Calculations on Mn<sub>4</sub>Co<sub>2</sub>CuAuAl<sub>8</sub> in Fmmm, No. 69 with PET-OMat-S (machine-learned potential) yield a G<sub>Hill</sub> of 68.27 GPa, a Young's modulus E in the Hill approximation of 176.1 GPa, a maximum zone-centre phonon frequency ω<sub>max</sub> of the modelled cell of 379.0 cm^-1 and an enthalpy of mixing ΔH<sub>mix</sub> from the Pmmm end members Mn<sub>2</sub>CoAuAl<sub>4</sub> and Mn<sub>2</sub>CoCuAl<sub>4</sub> of -0.881 meV/atom.
Calculations on PdAuSn8 in C222 with PET-OMat-S (machine-learned potential) yield a G<sub>Hill</sub> of 15.60 GPa and a Young's modulus E in the Hill approximation of 42.39 GPa.
With PET-OMat-S (machine-learned potential), we obtain for ordered Ta<sub>0.5</sub>Nb<sub>0.5</sub>As<sub>0.5</sub>P<sub>0.5</sub> in Cm, No. 8 a G<sub>Hill</sub> of 100.4 GPa, a Young's modulus E in the Hill approximation of 254.1 GPa, a maximum zone-centre phonon frequency ω<sub>max</sub> of the modelled cell of 378.8 cm^-1, an enthalpy of mixing ΔH<sub>mix</sub> from the Cm end members TaNbP<sub>2</sub> and TaNbAs<sub>2</sub> of 8.351 meV/atom, a Poisson's ratio (Hill) of 0.266 and a longitudinal sound velocity v<sub>l</sub> (polycrystalline) of 5.803 km/s.
With MACE-MPA-0 (machine-learned potential), we obtain for GaVC2 in R3m a G<sub>Hill</sub> of 59.93 GPa, a Young's modulus E in the Hill approximation of 160.2 GPa, a C<sub>11</sub> of 271.5 GPa, a C<sub>12</sub> of 126.1 GPa, a C<sub>13</sub> of 98.50 GPa and a C<sub>33</sub> of 279.0 GPa.
With SevenNet-0 (machine-learned potential), we obtain for ordered ScTa<sub>0.5</sub>Nb<sub>0.5</sub>O<sub>4</sub> in Immm, No. 71 a G<sub>Hill</sub> of 78.47 GPa, a Young's modulus E in the Hill approximation of 205.3 GPa, a maximum zone-centre phonon frequency ω<sub>max</sub> of the modelled cell of 756.1 cm^-1, a Poisson's ratio (Hill) of 0.308, a longitudinal sound velocity v<sub>l</sub> (polycrystalline) of 7.153 km/s and a transverse wave speed c<sub>T</sub> in a polycrystalline solid of 3.764 km/s.
Calculations on Co4Ni3Cu5 in Pmm2 with PET-OMat-S (machine-learned potential) yield a G<sub>Hill</sub> of 68.02 GPa, a Young's modulus E in the Hill approximation of 180.9 GPa, a Poisson's ratio (Hill) of 0.330, a longitudinal sound velocity v<sub>l</sub> (polycrystalline) of 5.451 km/s, a transverse wave speed c<sub>T</sub> in a polycrystalline solid of 2.749 km/s and a θ<sub>D</sub> from the mean sound velocity of 410.0 K.
Calculations on In3Ga2Al3PN7 in Cm with PET-OMat-S (machine-learned potential) yield a G<sub>Hill</sub> of 64.64 GPa, a Young's modulus E in the Hill approximation of 166.4 GPa, a maximum zone-centre phonon frequency ω<sub>max</sub> of the modelled cell of 725.5 cm^-1, an enthalpy of mixing ΔH<sub>mix</sub> from the Cm end members In<sub>3</sub>Ga<sub>2</sub>Al<sub>3</sub>P<sub>8</sub> and In<sub>3</sub>Ga<sub>2</sub>Al<sub>3</sub>N<sub>8</sub> of 72.36 meV/atom, a Poisson's ratio (Hill) of 0.287 and a hardness (Vickers, empirical estimate) of 9.760 GPa.
Calculations on ordered In<sub>0.5</sub>Ga<sub>0.5</sub>Sb in I-42d, No. 122 with PBE+D3(BJ) (remark: doubtful) yield a G<sub>Hill</sub> of 21.34 GPa, a Young's modulus E in the Hill approximation of 55.46 GPa, a C<sub>11</sub> of 66.45 GPa, a C<sub>12</sub> of 35.96 GPa, a C<sub>13</sub> of 36.17 GPa and a C<sub>33</sub> of 64.93 GPa.
Calculations on ordered Hf<sub>0.5</sub>Ti<sub>0.5</sub>Si<sub>2</sub> in F222, No. 22 with SevenNet-l3i5 (machine-learned potential) yield a G<sub>Hill</sub> of 63.30 GPa and a Young's modulus E in the Hill approximation of 166.4 GPa.
Calculations on Ga<sub>6</sub>TeS<sub>2</sub>Se<sub>3</sub> in P321, No. 150 with PET-OMAD-S+D3(BJ) (machine-learned potential) yield a G<sub>Hill</sub> of 21.78 GPa, a Young's modulus E in the Hill approximation of 54.39 GPa, a maximum zone-centre phonon frequency ω<sub>max</sub> of the modelled cell of 336.6 cm^-1 and an enthalpy of mixing ΔH<sub>mix</sub> from the P-6m2 end members Ga<sub>2</sub>TeSe and Ga<sub>2</sub>SSe of -4.218 meV/atom.
With PET-OMat-S (machine-learned potential), we obtain for SnSi<sub>2</sub>Ge<sub>3</sub> in Imm2, No. 44 a G<sub>Hill</sub> of 40.87 GPa, a Young's modulus E in the Hill approximation of 100.0 GPa, a Poisson's ratio (Hill) of 0.224, a hardness (Vickers, empirical estimate) of 6.171 GPa, a longitudinal sound velocity v<sub>l</sub> (polycrystalline) of 5.062 km/s and a transverse wave speed c<sub>T</sub> in a polycrystalline solid of 3.020 km/s.
With PET-OMat-S+D3(BJ) (machine-learned potential), we obtain for Ga8Te2Se3S3 in P3m1 a G<sub>Hill</sub> of 17.76 GPa, a Young's modulus E in the Hill approximation of 44.58 GPa, a C<sub>11</sub> of 85.76 GPa, a C<sub>12</sub> of 23.43 GPa, a C<sub>13</sub> of 11.47 GPa and a C<sub>33</sub> of 36.22 GPa.
With PET-OMat-S (machine-learned potential), we obtain for ordered Hf<sub>0.5</sub>Zr<sub>0.5</sub>V<sub>2</sub>H<sub>4</sub> in I-4, No. 82 a G<sub>Hill</sub> of 61.57 GPa, a Young's modulus E in the Hill approximation of 163.7 GPa, a maximum zone-centre phonon frequency ω<sub>max</sub> of the modelled cell of 1428 cm^-1, an enthalpy of mixing ΔH<sub>mix</sub> from the I41/a end members HfV<sub>2</sub>H<sub>4</sub> and ZrV<sub>2</sub>H<sub>4</sub> of -0.286 meV/atom, a Poisson's ratio (Hill) of 0.329 and a longitudinal sound velocity v<sub>l</sub> (polycrystalline) of 5.925 km/s.
Calculations on the indium aluminum gallium arsenide In<sub>4</sub>AlGaAs<sub>6</sub> in Cm, No. 8 with SevenNet-l3i5 (machine-learned potential) yield a G<sub>Hill</sub> of 24.74 GPa, a Young's modulus E in the Hill approximation of 64.43 GPa, a maximum zone-centre phonon frequency ω<sub>max</sub> of the modelled cell of 321.9 cm^-1 and an enthalpy of mixing ΔH<sub>mix</sub> from the Imm2 end members In<sub>2</sub>GaAs<sub>3</sub> and In<sub>2</sub>AlAs<sub>3</sub> of -0.575 meV/atom.
With PET-OMat-S (machine-learned potential), we obtain for Fe2MoNi2 in C2/m a G<sub>Hill</sub> of 66.95 GPa, a Young's modulus E in the Hill approximation of 179.7 GPa, a maximum zone-centre phonon frequency ω<sub>max</sub> of the modelled cell of 277.2 cm^-1, an enthalpy of mixing ΔH<sub>mix</sub> from the C2/m end members Fe<sub>3</sub>Ni<sub>2</sub> and Mo<sub>3</sub>Ni<sub>2</sub> of 66.85 meV/atom, a Poisson's ratio (Hill) of 0.342 and a longitudinal sound velocity v<sub>l</sub> (polycrystalline) of 5.578 km/s.
Calculations on ordered Sn<sub>0.0625</sub>Ge<sub>0.0625</sub>Si<sub>0.875</sub> in Cm, No. 8 with PET-OMat-S (machine-learned potential) yield a G<sub>Hill</sub> of 54.42 GPa, a Young's modulus E in the Hill approximation of 133.0 GPa, a maximum zone-centre phonon frequency ω<sub>max</sub> of the modelled cell of 495.2 cm^-1, an enthalpy of mixing ΔH<sub>mix</sub> from the C2/m end members GeSi<sub>7</sub> and SnSi<sub>7</sub> of 2.565 meV/atom, a Poisson's ratio (Hill) of 0.222 and a hardness (Vickers, empirical estimate) of 8.218 GPa.
With SevenNet-0 (machine-learned potential), we obtain for Ca<sub>3</sub>Ag<sub>3</sub>AsP<sub>2</sub> in P-6, No. 174 a G<sub>Hill</sub> of 22.97 GPa, a Young's modulus E in the Hill approximation of 61.52 GPa, a maximum zone-centre phonon frequency ω<sub>max</sub> of the modelled cell of 213.0 cm^-1, an enthalpy of mixing ΔH<sub>mix</sub> from the P-62m end members CaAgAs and CaAgP of 6.941 meV/atom, a Poisson's ratio (Hill) of 0.339 and a longitudinal sound velocity v<sub>l</sub> (polycrystalline) of 4.275 km/s.
Calculations on the strontium silver copper silicide SrAgCuSi in R3m, No. 160 with PET-MAD-S 1.6 (machine-learned potential) yield a G<sub>Hill</sub> of 29.78 GPa, a Young's modulus E in the Hill approximation of 76.20 GPa, a C<sub>11</sub> of 124.9 GPa, a C<sub>12</sub> of 44.86 GPa, a C<sub>13</sub> of 31.15 GPa and a C<sub>33</sub> of 75.01 GPa.
With PET-MAD-S 1.6 (machine-learned potential), we obtain for the indium gallium telluride InGaTe<sub>5</sub> in I-4, No. 82 a G<sub>Hill</sub> of 14.30 GPa, a Young's modulus E in the Hill approximation of 33.71 GPa, a maximum zone-centre phonon frequency ω<sub>max</sub> of the modelled cell of 212.4 cm^-1, an enthalpy of mixing ΔH<sub>mix</sub> from the I4/m end members Ga<sub>2</sub>Te<sub>5</sub> and In<sub>2</sub>Te<sub>5</sub> of 3.889 meV/atom, a Poisson's ratio (Hill) of 0.178 and a longitudinal sound velocity v<sub>l</sub> (polycrystalline) of 2.533 km/s.
Calculations on ordered NiGe<sub>0.5</sub>Si<sub>0.5</sub> in P2<sub>1</sub>/m, No. 11 with PET-OMat-S (machine-learned potential) yield a G<sub>Hill</sub> of 55.36 GPa and a Young's modulus E in the Hill approximation of 147.4 GPa.
With rigid-ion Morse (force field), we obtain for Sc3AlO6 in R3 a G<sub>Hill</sub> of 103.4 GPa, a Young's modulus E in the Hill approximation of 268.1 GPa, a maximum zone-centre phonon frequency ω<sub>max</sub> of the modelled cell of 796.4 cm^-1, an enthalpy of mixing ΔH<sub>mix</sub> from the R-3c end members Sc<sub>2</sub>O<sub>3</sub> and Al<sub>2</sub>O<sub>3</sub> of 75.35 meV/atom, a Poisson's ratio (Hill) of 0.297 and a longitudinal sound velocity v<sub>l</sub> (polycrystalline) of 9.539 km/s.
With rigid-ion Morse (force field), we obtain for Ba<sub>2</sub>SrZrTi<sub>2</sub>O<sub>9</sub> in P-3m1, No. 164 a G<sub>Hill</sub> of 89.68 GPa, a Young's modulus E in the Hill approximation of 228.3 GPa, a C<sub>11</sub> of 297.9 GPa, a C<sub>12</sub> of 108.4 GPa, a C<sub>13</sub> of 94.00 GPa and a C<sub>33</sub> of 318.1 GPa.
Calculations on Ga<sub>4</sub>Al<sub>4</sub>N<sub>4</sub>As<sub>3</sub>P in R3m, No. 160 with MACE-MPA-0 (machine-learned potential) yield a G<sub>Hill</sub> of 32.81 GPa, a Young's modulus E in the Hill approximation of 87.35 GPa, a C<sub>11</sub> of 125.0 GPa, a C<sub>12</sub> of 68.00 GPa, a C<sub>13</sub> of 53.83 GPa and a C<sub>33</sub> of 180.8 GPa.
With MACE-MPA-0 (machine-learned potential), we obtain for ordered MgGe<sub>0.5</sub>Si<sub>0.5</sub>N<sub>2</sub> in P2<sub>1</sub>, No. 4 a G<sub>Hill</sub> of 91.30 GPa and a Young's modulus E in the Hill approximation of 228.9 GPa.
With PET-OMat-S+D3(BJ) (machine-learned potential), we obtain for ordered CaMo<sub>0.5</sub>W<sub>0.5</sub>O<sub>4</sub> in I-4, No. 82 a G<sub>Hill</sub> of 28.82 GPa, a Young's modulus E in the Hill approximation of 77.24 GPa, a maximum zone-centre phonon frequency ω<sub>max</sub> of the modelled cell of 863.4 cm^-1, an enthalpy of mixing ΔH<sub>mix</sub> from the I41/a end members CaWO<sub>4</sub> and CaMoO<sub>4</sub> of 0.560 meV/atom, a Poisson's ratio (Hill) of 0.340 and a longitudinal sound velocity v<sub>l</sub> (polycrystalline) of 4.805 km/s.
Calculations on KLaAl8 in C2/m with PET-OMat-S (machine-learned potential) yield a G<sub>Hill</sub> of 26.83 GPa and a Young's modulus E in the Hill approximation of 69.34 GPa.
With PBE+D4, we obtain for zinc-blende HgSe (remark: doubtful) a G<sub>Hill</sub> of 10.09 GPa, a Young's modulus E in the Hill approximation of 28.27 GPa, a C<sub>11</sub> of 53.61 GPa, a C<sub>12</sub> of 44.84 GPa, a C<sub>44</sub> of 17.44 GPa and a Poisson's ratio (Hill) of 0.401. As measured, it has a shear modulus of 14.8 GPa (isotropic average of measured elastic constants), a C11 of 62.2 GPa (ultrasonic wave velocities), a C12 of 51.05 GPa (0 K, 10 MHz ultrasonic pulse-echo), a C44 of 22.7 GPa (ultrasonic wave velocities) and a Poisson's ratio of 0.361 (isotropic average of measured elastic constants).
With MACE-MPA-0 (machine-learned potential), we obtain for Fe<sub>3</sub>Co<sub>2</sub>Ni<sub>7</sub> intermetallic in P2/m, No. 10 a G<sub>Hill</sub> of 99.59 GPa, a Young's modulus E in the Hill approximation of 256.5 GPa, a maximum zone-centre phonon frequency ω<sub>max</sub> of the modelled cell of 261.7 cm^-1, a Poisson's ratio (Hill) of 0.288, a longitudinal sound velocity v<sub>l</sub> (polycrystalline) of 6.233 km/s and a transverse wave speed c<sub>T</sub> in a polycrystalline solid of 3.403 km/s.
Calculations on the molybdenum chromium silicide MoCrSi<sub>2</sub> in P2<sub>1</sub>, No. 4 with PET-OMat-S (machine-learned potential) yield a G<sub>Hill</sub> of 96.39 GPa, a Young's modulus E in the Hill approximation of 246.4 GPa, a Poisson's ratio (Hill) of 0.278, a longitudinal sound velocity v<sub>l</sub> (polycrystalline) of 7.042 km/s, a transverse wave speed c<sub>T</sub> in a polycrystalline solid of 3.904 km/s and a θ<sub>D</sub> from the mean sound velocity of 545.1 K.
Calculations on ordered Zn<sub>0.2</sub>Cd<sub>0.8</sub>S<sub>0.8</sub>Te<sub>0.2</sub> in I-4m2, No. 119 with PET-OMat-S (machine-learned potential) yield a G<sub>Hill</sub> of 17.96 GPa, a Young's modulus E in the Hill approximation of 48.20 GPa, a C<sub>11</sub> of 80.41 GPa, a C<sub>12</sub> of 27.78 GPa, a C<sub>13</sub> of 44.07 GPa and a C<sub>33</sub> of 64.84 GPa.
Calculations on Ag<sub>2</sub>Cu<sub>3</sub>Cl<sub>4</sub>Br in R3m, No. 160 with PET-OMat-S (machine-learned potential) yield a G<sub>Hill</sub> of 8.63 GPa, a Young's modulus E in the Hill approximation of 24.12 GPa, a C<sub>11</sub> of 48.63 GPa, a C<sub>12</sub> of 30.29 GPa, a C<sub>13</sub> of 33.11 GPa and a C<sub>33</sub> of 73.34 GPa.
Calculations on the platinum palladium bismuth antimonide Pt<sub>3</sub>PdBiSb<sub>7</sub> in R3, No. 146 with MACE-MPA-0 (machine-learned potential) yield a G<sub>Hill</sub> of 39.48 GPa, a Young's modulus E in the Hill approximation of 102.9 GPa, a maximum zone-centre phonon frequency ω<sub>max</sub> of the modelled cell of 172.3 cm^-1, an enthalpy of mixing ΔH<sub>mix</sub> from the R-3 end members Pt<sub>3</sub>PdBi<sub>8</sub> and Pt<sub>3</sub>PdSb<sub>8</sub> of 5.508 meV/atom, a Poisson's ratio (Hill) of 0.303 and a longitudinal sound velocity v<sub>l</sub> (polycrystalline) of 3.716 km/s.